First-principles data

- tantalum ruthenium nitride TaRuN (P4/nmm, No. 129): GGA-PBE formation energy -0.56 eV atom⁻¹
- Be1 Cd1 S1 Se1 (P3m1, No. 156), -3.6% biaxial strain in the (0001) plane: GGA-PBEsol (remark: without LO-TO splitting) highest Γ-point phonon frequency 523 cm-1
- CsCl (P63/mmc): GGA-PBEsol V/N 50.5 Å³ per atom; vs measured: CsCl (Pm-3m): volume 34.84 Å³/atom (diffraction)
- B2 MgY (Pm-3m), +2.4% uniaxial strain along [110], other dimensions held: GGA-PBE mean density of states in a window of roughly ±0.2 eV centred on E_F 1.247 states/eV per atom, average v_F 2.933 10⁵ m/s
- L12 YPt3 (Pm-3m, No. 221): GGA-PBEsol average v_F 4.041 10⁵ m/s, modulus of rigidity (Hill average) 87.10 GPa, Young's modulus (Voigt–Reuss–Hill average) 227.6 GPa, elastic modulus C11 282.6 GPa, elastic modulus C12 152.4 GPa, elastic modulus C44 105.9 GPa
- gamma-lithium metaborate, +0.75% biaxial strain in the (001) plane: GGA-PBEsol lattice strain Δd/d_0 of the (001) planes -0.850 %
- CrB-type NbB (Cmcm), +1.12% shear strain between [010] and [001]: DFT-LDA mean density of states in a window of roughly ±0.2 eV centred on E_F 0.237 states/eV per atom, average v_F 5.896 10⁵ m/s
- 3C-silver, -0.75% biaxial strain in the (001) plane: SevenNet-l3i5 (machine-learned potential) E_strain 0.456 meV atom⁻¹, average in-plane stress (tensile positive) -0.552 GPa